Computed values

* ordered EuCd0.5Zn0.5 [P4/mmm], pressure: 1 GPa: PBEsol mean atomic volume 25.4 Å^3/atom
* HgMg3S2Se2 [P3m1], -1% biaxial strain in the (11-20) plane: LDA mean atomic volume 24.7 Å^3/atom
* IrCo2Pt [C2/m], +2% biaxial strain in the (001) plane: PET-OMat-S (machine-learned potential) mean atomic volume 13.6 Å^3/atom
* high quartz (SiO2), +2.4% equibiaxial strain in (10-10): PBEsol mean atomic volume 14.3 Å^3/atom [lab value: unstrained SiO2 (P6222): volume 13.23 Å³/atom (diffraction)]
* cubic Ag2O [Pn-3m]: PBEsol mean atomic volume 17.6 Å^3/atom [lab value: volume 17.98 Å³/atom (diffraction)]
* Sn3Ge9Si4 [P3m1]: PBEsol mean atomic volume 24.1 Å^3/atom
* ordered TiGa0.5Al0.5 [Cmmm]: r²SCAN mean atomic volume 15.7 Å^3/atom
* Ga2InYO6 [P-3m1]: SevenNet-0+D3(BJ) (machine-learned potential) mean atomic volume 12.2 Å^3/atom